DFT results

PBE gives AuGaTe2 in R3m (remark: doubtful) a mean Fermi velocity ⟨vF⟩ of 4.359 10⁵ m/s.
PBE predicts that Hf3ZrSe8 in P-4m2, tetragonal (remark: doubtful: the gap is so narrow that the bands may be inverted) has a conduction-band effective mass of 0.45 mₑ.
r²SCAN+D3(BJ) gives In4GaAlP6 in Cm, monoclinic a formation energy per atom of -0.43 eV per atom.
HSE06@PBE predicts that LaBi3O8 in Cm, monoclinic (+1.5% biaxial strain in the (100) plane) has a computed smallest direct gap of 2.217 eV.
EAM (force field) predicts that AgCoAl in R3m (remark: doubtful: it relaxed to a cell whose proportions differ from the given one's by over 8%) has a Voigt–Reuss–Hill shear modulus of 41.74 GPa, an aggregate Young's modulus Y (VRH) of 112.8 GPa, a C11 of 198.5 GPa, a C12 of 110.3 GPa, a C13 of 86.29 GPa and a C33 of 178.2 GPa.
PBE gives LiPb2O6I in Fm-3m (+3% biaxial strain in the (111) plane, other dimensions held) (remark: doubtful) a directionally averaged hole effective mass (harmonic mean) of 1.796 mₑ.
AM05 gives CuAu-type PtNi (at 4 GPa) a volume per atom of 12.5 Å³/atom.
PBE gives ScAl3N4 in Pm-3m, cubic (+1% uniaxial strain along [110]) a volume per atom of 9.4 Å³/atom.
rev-vdW-DF2 gives CuBr2 in P-3m1 a lowest Γ-point phonon frequency excluding acoustic modes (imaginary reported as negative) of 48.04 cm^-1.
optB88-vdW predicts that SrCaTi2O6 in I-42m, tetragonal (-1.5% biaxial strain in the (001) plane) has a volume per atom of 11.5 Å³/atom.
Measurements on FePt (L1_0, P4/mmm) find a saturation moment per atom of 1.7 μB (approximate value, magnetometry). PBE gives FePt in R-3m a net magnetization of 1.59 μB per atom.
optB88-vdW gives high quartz (silica) (-1.2% biaxial strain in the (10-10) plane) a total energy per atom referenced to zero strain of 2.277 meV/atom and a mean in-plane normal stress in the tension-positive convention of -2.178 GPa.
In experiments on TiNbCN (alloy, Fm-3m), the Young's modulus is 460 GPa (sound velocity). MACE-MPA-0 (machine-learned potential) predicts that TiNbCN in P4/mmm has a Voigt–Reuss–Hill shear modulus of 174.3 GPa, an aggregate Young's modulus Y (VRH) of 436.9 GPa, a C11 of 507.3 GPa, a C12 of 255.3 GPa, a C13 of 111.7 GPa and a C33 of 685.5 GPa.
Experiment gives unstrained TiO2 (anatase, I41/amd) a smallest direct gap of 3.98 eV (experiment quoted from earlier work). PBEsol predicts that TiO2-II in Pbcn (+1.6% uniaxial strain along [001]) has a computed smallest direct gap of 2.567 eV.
rVV10 predicts that GaBNP in P-6m2, hexagonal has a volume per atom of 16.4 Å³/atom.
r²SCAN predicts that aluminum (Al) in Fm-3m, cubic has a density of states within about 0.2 eV of the Fermi energy of 0.357 states/eV per atom and a mean Fermi velocity ⟨vF⟩ of 15.25 10⁵ m/s.
LDA predicts that Cd3ZnTe2Se2 in Cmm2 (+1.5% uniaxial strain along [010]) has a unit-cell edge length a of 8.628 Å, a cell parameter along the b axis of 8.822 Å, a lattice constant c of 6.034 Å, a mass per unit volume of 5.899 g/cm3, an average nearest-neighbor distance of 2.562 Å and a shortest Cd–neighbor distance in the first coordination shell of 2.636 Å.
GFN1-xTB (tight binding) predicts that RuNi3Si8 in Cmmm, orthorhombic has a volume per atom of 15.2 Å³/atom.
MACE-MPA-0 (machine-learned potential) predicts that 2H-gallium phosphide (-0.8% uniaxial strain along [0001]) has a total energy per atom referenced to zero strain of 0.714 meV/atom and a σ (uniaxial, tension positive) of -1.369 GPa.
PBE0 predicts that Ge2SbScTe5 in P3m1, trigonal has a computed smallest direct gap of 1.300 eV.
PBE predicts that SnSi7 in P-43m, cubic (on the lattice of GeSi7) has an average nearest-neighbor distance of 2.364 Å and a mean distance between the tin site and the 4 closest atoms of 2.502 Å.
rev-vdW-DF2 predicts that GeBi3SbTe7 in P3m1, trigonal (+2.4% uniaxial strain along [11-20]) (remark: doubtful: the gap is so narrow that the bands may be inverted) has a conduction-band effective mass of 0.10 mₑ.
r²SCAN predicts that an ultrathin sheet of bismuth sulfide (Bi2S3) has an electron affinity χ of 5.25 eV.
PBE+U gives Gd2Co5Si8 in P-3m1, trigonal a net magnetization of 0.83 μB per atom.
Experiment gives CdS (wurtzite, P63mc) a bulk modulus of 62.7 GPa. PBEsol predicts that cubic cadmium sulfide in F-43m, cubic has a K0 of 62 GPa.
PBEsol gives Li2W2O7 in P-1 (-2% biaxial strain in the (001) plane) a conduction-band effective mass of 3.31 mₑ.
As measured, KInSe2 (C2/c) has a band gap of 2.71 eV (film, UV/visible spectroscopy). PBE0+D3(BJ) predicts that KInSe2 in I-42d, tetragonal has a computed smallest direct gap of 2.881 eV.
MACE-MPA-0 (machine-learned potential) predicts that Ta2Mo4Co7 in R3m, rhombohedral has a formation energy per atom of -0.13 eV per atom.
CHGNet 0.3.0 (machine-learned potential) gives spinel mercury chromium sulfide (+1.5% uniaxial strain along [001]) a volume per atom of 19.8 Å³/atom.
PBE+SOC predicts that GeSi4 in R-3m, rhombohedral (remark: doubtful: it includes the strain energy of another functional's geometry) has a formation energy per atom of 0.02 eV per atom.
PET-MAD-S 1.6 (machine-learned potential) predicts that Cd2BiAsS6 in P312 has an E − E(P-31m order, 67% unlike pairs) of -8.737 meV/atom.
PBE+D3(BJ) predicts that Mo2S2SeTe in P3m1, trigonal (-1% uniaxial strain along [0001]) has a total energy per atom referenced to zero strain of 0.540 meV/atom and a σ (uniaxial, tension positive) of -0.737 GPa.